Task: estimate the PBE+U result for Cd$_8$Pd$_4$Eu$_3$ (Fm-3m).
Answer: E$_f$ -0.42 eV atom⁻¹

Task: estimate the PBE result for ordered Ta$_{0.5}$Nb$_{0.5}$N (P3m1).
Answer: lattice parameter a 3.167 Å, lattice constant c 6.057 Å, mass per unit volume 9.529 g/cc and average nearest-neighbor distance 1.981 Å

Task: estimate the mBJ result for Ge$_5$Si (Imm2) (+1.5% biaxial (001) strain at constant perpendicular cell length).
Answer: orientationally averaged effective hole mass (harmonic average) 0.122 m_e

Q: What does GFN1-xTB (tight binding) give for BN (P-6m2) (remark: doubtful)?
A: The conduction-band effective mass is 1.53 m_e.

Q: What does PET-MAD-S 1.6 (machine-learned potential) give for sillimanite (Al$_2$SiO$_5$) (uniaxially strained by +1% along [001])?
A: The E(ε) − E(0) is 0.752 meV per atom and the σ$_{uniaxial}$ (tensile > 0) is 2.345 GPa.

Task: estimate the SevenNet-l3i5 (machine-learned potential) result for NbMoN$_2$ (P-6m2).
Answer: single-crystal elastic constant C44 93.93 GPa, Poisson's ratio (Voigt–Reuss–Hill average) 0.380, v$_L$ (polycrystal) 7.130 km/s, transverse sound velocity v$_t$ of the polycrystalline aggregate 3.142 km/s and Debye temperature (elastic) 481.2 K

Q: What does PW91 give for ordered Ga$_{0.5}$Al$_{1.5}$O$_3$ (Cm) (uniaxially strained by +0.8% along [001])?
A: The conduction-band effective mass is 0.34 m_e.

In the lab, GeS2 (I-42d) shows a volume of 22.88 Å³/atom (diffraction).
Task: estimate the r2SCAN+D3(BJ) result for GeS$_2$ (P4$_2$/nmc).
Answer: atomic volume 22.2 Å³/atom

Task: estimate the LDA result for MnTiSr$_2$O$_6$ (P4/mmm) (uniaxial [100] strain of +2%, laterally clamped) (remark: not the ground state).
Answer: calculated bandgap energy 0.00 eV

Task: estimate the PET-MAD-S 1.6 (machine-learned potential) result for ordered Si$_{0.5}$Ge$_{0.5}$ (Ama2) (uniaxially strained by -0.8% along [100]).
Answer: atomic volume 21.3 Å³/atom

Q: What does MACE-MPA-0 (machine-learned potential) give for ZnBe$_3$O$_4$ (Amm2) (uniaxially strained by +0.75% along [010]) (remark: without LO-TO splitting)?
A: The highest optical phonon frequency at Γ is 875 cm-1.

Q: What does PBE0@PBE give for SnZrPb$_2$Se$_6$ (Cm) ([100], [010] shear strain component = +1.5%)?
A: The calculated min. direct gap is 2.271 eV.

Q: What does PBE give for AlGa$_6$N$_7$ (C2/m) (remark: doubtful)?
A: The static dielectric constant κ is 58.0.

Task: estimate the r2SCAN result for a two-dimensional (2D) nanosheet of WSe$_2$.
Answer: conduction band minimum below the vacuum level 3.69 eV

Q: What does PBE+D3 give for ordered InGa$_{0.5}$Al$_{0.5}$O$_3$ (P-6m2)?
A: The conduction-band effective mass is 0.23 m_e.

Q: What does PBE give for ordered Hf$_{0.5}$Zr$_{0.25}$Ti$_{0.25}$O$_2$ (I-4)?
A: The conduction-band effective mass is 2.97 m_e.